B20 AlPt (No. 198) was studied in OFR2, where its cell volume per atom equals 14.4 Å³ per atom. hcp Ru (P63/mmc) was studied in vdW-DF2, where its cell volume per atom equals 14.9 Å³ per atom. Experiment gives Ru (P63/mmc) a volume of 13.57 Å³/atom (diffraction). Within r2SCAN meta-GGA, tellurantimony (antimony telluride) is found to have a cell volume per atom of 34.2 Å³ per atom. Experimentally, it has a volume of 31.24 Å³/atom (diffraction). Within HSE06+D3, trippkeite (copper(II) metaarsenite) is found to have a cell volume per atom of 14.4 Å³ per atom. In experiments on CuAs2O4 (P42/mbc), the volume is 14.65 Å³/atom (diffraction). Within MS2, CsYTe3O8 (R-3) is found to have a cell volume per atom of 17.3 Å³ per atom. In experiments on it, the volume is 17.48 Å³/atom (298 K, diffraction). B2 RhSc was studied in r2SCAN+D4, where its cell volume per atom equals 16.4 Å³ per atom. In the lab, it shows a volume of 16.45 Å³/atom (diffraction). Within vdW-DF-cx, antimony arsenide (No. 160) is found to have a cell volume per atom of 25.4 Å³ per atom. As measured, SbAs (R-3m) has a volume of 25.35 Å³/atom (diffraction). B2 ScIr (Pm-3m) was studied in SCAN, where its cell volume per atom equals 16.3 Å³ per atom. Experimentally, it has a volume of 16.48 Å³/atom (diffraction). Br$_2$LaS$_2$Sb (No. 14) was studied in LAK, where its cell volume per atom equals 30.6 Å³ per atom. In the lab, it shows a volume of 28.48 Å³/atom (diffraction). Within rev-vdW-DF2, Ba$_3$ClInS$_4$ (No. 140) is found to have a cell volume per atom of 27.8 Å³ per atom. When it is measured, the volume is 27.93 Å³/atom (296 K, diffraction). Cu$_2$O$_5$S$_2$Sc$_2$Sr$_3$ (No. 139) was studied in optB86b-vdW, where its cell volume per atom equals 15.2 Å³ per atom. When it is measured, the volume is 15.42 Å³/atom (diffraction). Within PBE+D3, rock-salt LaTe (Fm-3m) is found to have a cell volume per atom of 32.8 Å³ per atom. In experiments on LaTe (Fm-3m), the volume is 33.32 Å³/atom (diffraction). Within MS2, Mg3Sb2 (P-3m1) is found to have a cell volume per atom of 25.9 Å³ per atom. As measured, it has a volume of 26.18 Å³/atom (diffraction). Within HSEsol, rock-salt lithium fluoride is found to have a cell volume per atom of 7.8 Å³ per atom. When it is measured, the volume is 8.17 Å³/atom (diffraction). Bi$_3$CsSe$_5$ (No. 62) was studied in SCAN, where its cell volume per atom equals 33.0 Å³ per atom. Experiment gives it a volume of 32.86 Å³/atom (293 K, diffraction). alpha-sodium metavanadate (No. 15) was studied in BEEF-vdW, where its cell volume per atom equals 15.0 Å³ per atom. In experiments on NaVO3 (Cc), the volume is 13.74 Å³/atom (diffraction). Cs2CdGe3Se8 (P212121) was studied in rev-vdW-DF2, where its cell volume per atom equals 31.1 Å³ per atom. In experiments on it, the volume is 31.10 Å³/atom (293 K, diffraction). Within SCAN, α-manganese(II,III) oxide is found to have a cell volume per atom of 11.1 Å³ per atom. In experiments on it, the volume is 11.21 Å³/atom (diffraction). Within r2SCAN0, MnPd (No. 221) is found to have a cell volume per atom of 15.2 Å³ per atom. In the lab, it shows a volume of 15.63 Å³/atom (diffraction). half-Heusler ZrNiSn (F-43m) was studied in r2SCAN meta-GGA, where its cell volume per atom equals 19.1 Å³ per atom. Measurements on it find a volume of 18.91 Å³/atom (diffraction). Within vdW-DF-cx, cubic cesium tin chloride (No. 221) is found to have a cell volume per atom of 33.9 Å³ per atom. Experimentally, CsSnCl3 (Pm-3m) has a volume of 33.35 Å³/atom (diffraction). Within PBE+U, beta-magnesium molybdate is found to have a cell volume per atom of 13.9 Å³ per atom. As measured, it has a volume of 13.23 Å³/atom (293 K, diffraction). Within BLYP, pyrite-type OsS2 (Pa-3) is found to have a cell volume per atom of 16.1 Å³ per atom. As measured, OsS2 (Pa-3) has a volume of 14.79 Å³/atom (diffraction). BRe$_3$ (No. 63) was studied in r2SCANh, where its cell volume per atom equals 12.2 Å³ per atom. In the lab, it shows a volume of 12.21 Å³/atom (diffraction). Within BEEF-vdW, NaV2O4 (C2/c) is found to have a cell volume per atom of 12.1 Å³ per atom. In the lab, NaV2O4 (C2/c) shows a volume of 11.58 Å³/atom (293 K, diffraction). Within PET-OMat (a learned potential that was trained on PBE), at its own relaxed structure and not DFT's, Ru3Sn7 (Im-3m) is found to have a cell volume per atom of 21.2 Å³ per atom. Experiment gives Ru3Sn7 (Im-3m) a volume of 20.46 Å³/atom (293 K, diffraction). S$_4$TaTl$_3$ (No. 217) was studied in r2SCAN+rVV10, where its cell volume per atom equals 28.0 Å³ per atom. In the lab, S4TaTl3 (I-43m) shows a volume of 28.20 Å³/atom (diffraction). Within r2SCAN+D3, barite-type barium chromate is found to have a cell volume per atom of 15.2 Å³ per atom. Experimentally, it has a volume of 15.38 Å³/atom (diffraction). Within GGA-PBEsol, GeTe$_4$Zr (No. 36) is found to have a cell volume per atom of 28.7 Å³ per atom. Experiment gives it a volume of 29.04 Å³/atom (150 K, diffraction). Within HSE06 hybrid DFT, thallium(III) oxide (No. 206) is found to have a cell volume per atom of 14.7 Å³ per atom. In experiments on it, the volume is 14.62 Å³/atom (diffraction). Within HSEsol, InNaTe$_2$ (No. 140) is found to have a cell volume per atom of 30.3 Å³ per atom. When it is measured, the volume is 31.53 Å³/atom (diffraction). CsH2PO4 (P21/m) was studied in optB88-vdW, where its cell volume per atom equals 14.3 Å³ per atom. Measurements on it find a volume of 14.67 Å³/atom (diffraction).